Computed values

Cu2HgGeSe3Te (space group Cm), +3.6% uniaxial strain along [010]; vdW-DF-cx; calculated band gap 0.00 eV
ZrO2 (space group Pca21); revTPSS; calculated smallest direct gap 4.177 eV; vs measured: ZrO2 (monoclinic, P21/c): smallest direct gap 5.3 eV (electron energy loss spectroscopy)
lead zirconium oxide (space group No. 38); r2SCAN; electron effective mass 0.35 electron masses
Ag4In3Sn3 (space group P2/c); r2SCAN; formation energy 0.08 eV per atom
Ti2Mo2AgCu5 (space group P4mm); WC; density of states within about 0.2 eV of the Fermi level 0.544 states/eV per atom; spin polarisation near the Fermi level -1.40 %; largest spin moment on one atom 0.221 μB
Li2Bi2ZrO4Se2 (space group I4/mmm); HSE06+D3(BJ) (remark: doubtful: it includes the strain energy of another functional's geometry); formation energy -1.83 eV per atom
Cu2LuLaO4 (space group No. 164); GAM; formation energy -2.03 eV per atom
Zn3Cd2S2Te3 (space group No. 160), +2% equibiaxial strain in (0001); r2SCAN; calculated smallest direct gap 0.613 eV